{"compound": "La4Ga2N", "space_group": "I4/mmm", "method": "DFT (PBEsol)", "volume per atom [Å³ per atom]": 26.9}
{"compound": "Pd3Au", "space_group": "I4/mmm", "system": "biaxial ε∥ = -2.25%, (100) plane", "method": "HSE12", "volume per atom [Å³ per atom]": 15.6}
{"compound": "Hf2MoSi6", "space_group": "C222", "method": "AM05", "volume per atom [Å³ per atom]": 14.7}
{"compound": "ordered InP0.5As0.5", "space_group": "R3m", "system": "biaxial ε∥ = +3%, (0001) plane", "method": "MS1", "volume per atom [Å³ per atom]": 28.5}
{"compound": "Be2Mg2STe3", "space_group": "Pmm2", "method": "DFT (PBEsol)", "volume per atom [Å³ per atom]": 24.8}
{"compound": "ScInN2", "space_group": "P2/m", "method": "PET-OMAD-S (machine-learned potential)", "volume per atom [Å³ per atom]": 11.9}
{"compound": "AsP3", "space_group": "R3", "method": "DFT (PBEsol)", "volume per atom [Å³ per atom]": 19.2}
{"compound": "Cu2GeSiAs4", "space_group": "I-42m", "method": "BEEF-vdW", "volume per atom [Å³ per atom]": 21.8}
{"compound": "SrSn4Se2S3", "space_group": "Imm2", "method": "vdW-DF2", "volume per atom [Å³ per atom]": 29.6}
{"compound": "Lu", "space_group": "P63/mmc", "method": "MS2", "volume per atom [Å³ per atom]": 28.1, "measured": "volume = 29.50 Å³/atom (diffraction)"}
{"compound": "RbSrIrH6", "space_group": "F-43m", "method": "SevenNet-l3i5 (machine-learned potential)", "volume per atom [Å³ per atom]": 13.8}
{"compound": "Ba2Sr2Ag", "space_group": "P4/mmm", "method": "PET-OMat-S (machine-learned potential)", "volume per atom [Å³ per atom]": 53.3}
{"compound": "Ta2O5", "space_group": "Cmmm", "system": "at 6 GPa", "method": "optPBE-vdW", "volume per atom [Å³ per atom]": 13.8, "measured": "Ta2O5 (Pmmm) at ambient pressure: volume = 12.73 Å³/atom (diffraction)"}
{"compound": "Mo2AuC", "space_group": "R-3m", "method": "DFT (PBEsol)", "volume per atom [Å³ per atom]": 13.7}
{"compound": "Ba2CdBiAs", "space_group": "Cmc21", "method": "PBE0", "volume per atom [Å³ per atom]": 36.2}
{"compound": "AlP", "space_group": "P42/mnm", "system": "+0.5% biaxial strain in the (100) plane", "method": "DFT (PBEsol)", "volume per atom [Å³ per atom]": 21.5}